Calculations on ordered In0.8Ga0.2As0.6Sb0.4 [R3m] (+1% biaxial strain parallel to (11-20)) with r2SCAN yield a c lattice constant of 54.49 Å, a theoretical density of 5.449 g/cc, an average nearest-neighbour interatomic distance of 2.664 Å, a min. In–1NN distance of 2.647 Å, a distance from indium to the furthest atom in its first coordination sphere of 2.849 Å and an out-of-plane strain normal to (11-20) of -0.781 %.
Calculations on Au5Cu3 [P4/mmm] with r2SCAN yield a c lattice constant of 14.87 Å, a theoretical density of 15.95 g/cc and an average nearest-neighbour interatomic distance of 2.680 Å.
With PBEsol, we obtain for the Sc-Ni-Zn compound Sc3Ni2Zn [P4/mmm] (+2.4% biaxial strain parallel to (100)) a c lattice constant of 9.793 Å, a theoretical density of 5.319 g/cc, an average nearest-neighbour interatomic distance of 2.749 Å, a min. Zn–1NN distance of 2.885 Å, a distance from zinc to the furthest atom in its first coordination sphere of 3.321 Å and an out-of-plane strain normal to (100) of -2.273 %.
Calculations on ordered CdSn0.5Si0.5P2 [I-4] (-2.4% biaxial strain parallel to (110)) with r2SCAN yield a c lattice constant of 10.79 Å, a theoretical density of 4.542 g/cc, an average nearest-neighbour interatomic distance of 2.344 Å, a min. Sn–1NN distance of 2.488 Å, a distance from tin to the furthest atom in its first coordination sphere of 2.506 Å and an out-of-plane strain normal to (110) of 1.933 %.
Calculations on CuInGeS4 [I-4] (+1% biaxial strain parallel to (100)) with r2SCAN yield a c lattice constant of 10.19 Å, a theoretical density of 3.979 g/cc, an average nearest-neighbour interatomic distance of 2.282 Å, a min. S–1NN distance of 2.236 Å, a distance from sulfur to the furthest atom in its first coordination sphere of 2.492 Å and an out-of-plane strain normal to (100) of -1.040 %. Experiment gives unstrained CuInGeS4 (tetragonal) a density of 4.09 g/cm³ (calculated from X-ray cell).
With r2SCAN, we obtain for the Hf-Fe-Ni compound Hf3Fe2Ni [P4/mmm] (uniaxially strained by +3% along [100]) a c lattice constant of 9.434 Å, a theoretical density of 12.51 g/cc, an average nearest-neighbour interatomic distance of 2.723 Å, a min. Fe–1NN distance of 2.719 Å, a distance from iron to the furthest atom in its first coordination sphere of 2.724 Å and a ⟨ε⊥⟩ of -0.828 %.
Calculations on RbHgInF6 [P312] with r2SCAN (remark: doubtful: two programs disagree under PBEsol) yield a c lattice constant of 5.794 Å.
With r2SCAN, we obtain for the Ta-Mo compound Ta5Mo2 [R-3m] (remark: doubtful: two programs disagree under PBEsol) a c lattice constant of 19.56 Å.
Calculations on cooperite (platinous sulfide) (uniaxially strained by -1% along [100]) with HSE06 yield a c lattice constant of 6.081 Å, a theoretical density of 10.18 g/cc, an average nearest-neighbour interatomic distance of 2.313 Å, a min. Pt–1NN distance of 2.312 Å, a distance from platinum to the furthest atom in its first coordination sphere of 2.317 Å and a ⟨ε⊥⟩ of 0.210 %. In experiments on unstrained PtS (P42/mmc), a = 3.47, c = 6.11 Å (X-ray powder diffraction) and the density is 10.04 g/cm³ (298 K).
With r2SCAN, we obtain for the Pd-Au-Ni-Sn compound PdAuNiSn2 [P3m1] (+0.5% biaxial strain parallel to (10-10)) a c lattice constant of 5.522 Å, a theoretical density of 10.82 g/cc, an average nearest-neighbour interatomic distance of 2.654 Å, a min. Au–1NN distance of 2.672 Å, a distance from gold to the furthest atom in its first coordination sphere of 3.288 Å and an out-of-plane strain normal to (10-10) of -0.679 %.
With r2SCAN, we obtain for Cu5S2SeTe2 [R3m] (remark: doubtful: two programs disagree under PBEsol) a c lattice constant of 49.49 Å.
Calculations on AgZnVO4 [I-4] (-0.8% biaxial strain in the (100) plane) with HSE06 yield a c lattice constant of 8.119 Å, a theoretical density of 4.392 g/cc, an average nearest-neighbour interatomic distance of 1.834 Å, a min. Ag–1NN distance of 2.385 Å, a distance from silver to the furthest atom in its first coordination sphere of 2.389 Å and an out-of-plane strain normal to (100) of 1.007 %.